{"compound": "CoIr3Sb4Te4", "space_group": "R3", "method": "SevenNet-0 (machine-learned potential)", "bulk modulus K [GPa]": 114}
{"compound": "scheelite-type SrMoO4", "space_group": "I41/a", "method": "r2SCAN+D3(BJ)-ATM", "remark": "without LO-TO splitting", "ω_max(Γ) [cm-1]": 905, "experiment": "highest zone-centre phonon 886 cm⁻¹ (powder, FT-Raman)"}
{"compound": "K2CdPbO4", "space_group": "I-42m", "method": "PBEsol", "remark": "without LO-TO splitting", "ω_max(Γ) [cm-1]": 543}
{"compound": "B7NAs6", "space_group": "R3", "method": "PET-OMat-S (machine-learned potential)", "heat of formation [eV/atom]": 0.0}
{"compound": "Ca2Zn4S2TeSe3", "space_group": "C2", "method": "r2SCAN", "hole effective mass m_h* harmonically averaged over directions [m_e]": 1.024}
{"compound": "BaCa2Y", "space_group": "P4/mmm", "method": "HSE06", "DOS within ~0.2 eV of E_F [states/eV per atom]": 1.144, "mean carrier speed at the Fermi energy [10⁵ m/s]": 1.753}
{"compound": "CdSiP2", "space_group": "I-42d", "method": "PBEsol+D3", "volume per atom [Å³ per atom]": 21}
{"compound": "Ga2B2P3Sb", "space_group": "R3m", "method": "PBEsol", "elastic stiffness constant C13 [GPa]": 43.65, "elastic stiffness constant C33 [GPa]": 239.7, "elastic stiffness constant C44 [GPa]": 58.95, "VRH Poisson's ratio": 0.222, "empirical-model Hv [GPa]": 10.34, "polycrystalline longitudinal elastic wave velocity v_l [km/s]": 6.525}
{"compound": "RbNaOsO4", "space_group": "I-4", "method": "HSE06", "unit-cell parameter a [Å]": 6.247, "c-axis lattice parameter [Å]": 7.812, "crystallographic density D_x [g/cm^3]": 3.951, "mean distance to the closest neighbouring atom [Å]": 2.025}
{"compound": "CdZn4Se5", "space_group": "R3m", "system": "-1.5% biaxial strain in the (0001) plane", "method": "Stillinger-Weber (force field)", "total energy per atom referenced to zero strain [meV atom⁻¹]": 4.059, "average in-plane stress (tensile positive) [GPa]": -1.797}
{"compound": "Zn3Te2O", "space_group": "Cmc21", "method": "PET-MAD-S 1.6 (machine-learned potential)", "volume per atom [Å³ per atom]": 21}
{"compound": "CaYCdAg", "space_group": "F-43m", "method": "LDA", "heat of formation [eV/atom]": -0.4}
{"compound": "YW2B6", "space_group": "P6/mmm", "method": "MACE-MPA-0 (machine-learned potential)", "bulk modulus K [GPa]": 235}
{"compound": "KLi2F3", "space_group": "Immm", "method": "evGW0@PBEsol", "calculated smallest valence-to-conduction band gap at the same k-point [eV]": 11.74}
{"compound": "Ca2Cu4SeS3", "space_group": "Cm", "method": "PBEsol", "remark": "doubtful", "static dielectric constant κ": 14}
{"compound": "L10 AuCu", "space_group": "P4/mmm", "system": "uniaxial strain ε = -1% along [100]", "method": "PET-OMAD-S (machine-learned potential)", "remark": "without LO-TO splitting", "ω_max(Γ) [cm-1]": 198}
{"compound": "Li2LaScTe4", "space_group": "P2/m", "method": "r2SCAN", "calculated bandgap [eV]": 1.2}
{"compound": "Cd2HgZnS4", "space_group": "P-4m2", "method": "PBEsol", "Debye temperature derived from elastic moduli [K]": 222.7}
{"compound": "Pd5Sn", "space_group": "C2/m", "system": "(010)-plane biaxial strain: -1.5%", "method": "PET-OMat-S (machine-learned potential)", "remark": "without LO-TO splitting", "ω_max(Γ) [cm-1]": 206}
{"compound": "LaNiGe2Sn", "space_group": "I4mm", "method": "r2SCAN-L", "DOS within ~0.2 eV of E_F [states/eV per atom]": 0.280}
{"compound": "KInO2", "space_group": "R-3m", "method": "LDA", "remark": "doubtful: it includes the strain energy of another functional's geometry", "heat of formation [eV/atom]": -1.9}
{"compound": "HfZr4Ga", "space_group": "P4/mmm", "method": "PET-MAD-S 1.6 (machine-learned potential)", "remark": "without LO-TO splitting", "ω_max(Γ) [cm-1]": 188}
{"compound": "LaRuIrGa2", "space_group": "I-4m2", "method": "HSE06", "volume per atom [Å³ per atom]": 19}
{"compound": "CaPdNiP2", "space_group": "F222", "method": "HISS", "volume per atom [Å³ per atom]": 15}
{"compound": "TiSi3O8", "space_group": "Pmmm", "method": "r2SCAN", "volume per atom [Å³ per atom]": 8}
{"compound": "Y3PtAg2", "space_group": "P4/mmm", "method": "r2SCAN", "volume per atom [Å³ per atom]": 23}
{"compound": "Li2SOH2", "space_group": "Pmn21", "method": "r2SCAN+rVV10", "heat of formation [eV/atom]": -1.3}
{"compound": "CoSb2-type IrN2", "system": "(010)-plane biaxial strain: -1.2%", "method": "HISS", "calculated smallest valence-to-conduction band gap at the same k-point [eV]": 2.403, "total energy per atom referenced to zero strain [meV atom⁻¹]": 8.891, "average in-plane stress (tensile positive) [GPa]": -13.80}
{"compound": "Cd4HgSe2Te3", "space_group": "Imm2", "method": "PBEsol", "Voigt–Reuss–Hill shear modulus [GPa]": 14.35, "Hill-averaged Young's modulus [GPa]": 38.94, "VRH Poisson's ratio": 0.357, "polycrystalline longitudinal elastic wave velocity v_l [km/s]": 3.213, "v_t (polycrystal) [km/s]": 1.516, "Debye temperature derived from elastic moduli [K]": 160.5}
{"compound": "LaCuSnS3", "space_group": "P21/m", "system": "+1% biaxial strain in the (001) plane", "method": "r2SCANh", "calculated smallest valence-to-conduction band gap at the same k-point [eV]": 2.356}
{"compound": "BeCu2Br4", "space_group": "I-42m", "method": "TM", "hole effective mass m_h* harmonically averaged over directions [m_e]": 1.220}
{"compound": "AgZnVS2O2", "space_group": "C2", "method": "PBEsol", "average bond length from O to its 2 closest atoms [Å]": 1.827, "average bond length from S to its 2 closest atoms [Å]": 2.235}